Task: estimate the r2SCAN result for a randomly mixed alloy of YMgAl0.762Zn0.238 (P-62m).
Answer: atomic volume 23 A^3/atom

Experiment gives Rh2Ge (Pnma) a volume of 13.73 Å³/atom (diffraction).
Q: What does r2SCAN give for Rh2Ge (Pnma)?
A: The atomic volume is 14 A^3/atom.

Task: estimate the r2SCAN+rVV10 result for ScTeSe (Cmcm).
Answer: atomic volume 26 A^3/atom

Q: What does r2SCAN give for a random alloy of LaRh0.233Pt0.767 (Cmcm)?
A: The atomic volume is 25 A^3/atom.

Q: What does r2SCAN give for a randomly mixed alloy of Gd0.25Lu0.75TaO4 (P2/c)?
A: The atomic volume is 12 A^3/atom.

Task: estimate the r2SCAN result for a randomly mixed alloy of V3Si0.25Ir0.75 (Pm-3n).
Answer: atomic volume 13 A^3/atom

As measured, Rb2NaAl6F21 (C2) has a volume of 13.17 Å³/atom (diffraction).
Q: What does r2SCAN give for Rb2NaAl6F21 (C2)?
A: The atomic volume is 13 A^3/atom.

Q: What does r2SCAN+rVV10 give for a randomly mixed alloy of V0.25W0.75S2 (R3m)?
A: The atomic volume is 18 A^3/atom.